Simulation summary

formula, space group, system, theory, remark, computed minimum vertical band gap [eV], expt.
InAl2P3, P3m1, -, GLLB-SC, -, 3.090, -
SnGeSeTe, P4mm, -, HSE06@PBE, "doubtful: the step to a band edge, which was taken from another method's bands, may not hold here", 0.449, -
In3Al3SbP2As3(10-10) surface, P31m, 6.2 Å thick film, HSE06@PBE, -, 1.840, -
thortveitite-type magnesium diarsenate(110) surface, -, 10.3 Å thick film, HSE06@PBE, "doubtful: differences from other cells or methods may come from unequal k-meshes, smearings or other settings", 5.114, -
Rb2PdC2, P-3m1, -, HSE06@PBE, -, 2.547, "smallest direct gap 2.77 eV (powder, diffuse reflectance)"
TlAlPAs(010) surface, Pm, 14.6 Å thick film, DFT-PBE, -, 0.723, -
HfZrS3Se, Cm, "sheet, 2 layers", HSE06@PBE, -, 1.666, -
Ge2SSe, P2_1/m, -, DFT-r2SCAN, -, 1.278, "Ge2SSe (alloy, Pnma): smallest direct gap 1.38 eV (polarised absorption and photoreflectance)"
rock-salt PbSe, Fm-3m, "(001) surface, 18.5 Å film", revPBE, -, 0.952, "bulk PbSe (rocksalt, Fm-3m): smallest direct gap 0.29 eV (300 K)"
vacancy-ordered double perovskite rubidium hexaiodoplatinate(IV), -, -, HSE06@PBE, -, 1.146, optical gap 1.33 eV (powder)
BiGaO3, C2/m, -, DFT-PBE, -, 1.826, -
elemental silicon-XII(11-20) surface, -, "H-passivated thin film, t = 7.0 Å", DFT-PBEsol, -, 1.349, "bulk Si (diamond, Fd-3m): smallest direct gap 3.45 eV (single crystal, onset of direct transitions)"
BNbO4, I41/amd, -, HSE06@PBE, -, 4.892, -
SnSi2Ge3, Imm2, -, DFT (LDA), -, 0.562, -
α-CsHF2, I4/mcm, "(100) surface, 6.1 Å film", HSE06@PBE, -, 8.387, -
wurtzite magnesium telluride(10-10) surface, P6_3mc, 15.8 Å thick film, HSE06@PBE, -, 3.221, "bulk MgTe (β, wurtzite, P63mc): band gap 3.49 eV (direct)"